BiO8P2Sb (space group Pm) by r2SCAN+D4 → cell volume per atom 13.4 Å^3/atom
Ir3Pt (space group Pm-3m) by PET-OMat-S (machine-learned potential) → cell volume per atom 14.8 Å^3/atom
HfN3NbZr (space group P3m1) by SevenNet-0 (machine-learned potential) → cell volume per atom 11.7 Å^3/atom
H4SnN2F2 (space group C2/m) by rev-vdW-DF2 → cell volume per atom 9.5 Å^3/atom [experimental value: volume 9.46 Å³/atom (293 K, diffraction)]
MoSn2 (space group P6222) by r2SCAN → cell volume per atom 19.5 Å^3/atom
Ba2Br3Fe4P3 (space group Amm2) by PET-OMat-S (machine-learned potential) → cell volume per atom 23.8 Å^3/atom
O5PTa (space group P4/nmm) by SevenNet-l3i5+D3(BJ) (machine-learned potential) → cell volume per atom 12.0 Å^3/atom [experimental value: O5PTa (P21/c): volume 14.08 Å³/atom (diffraction)]
K3BiS4 (space group Cmc21) by PBE+D3 (remark: doubtful) → cell volume per atom 29.4 Å^3/atom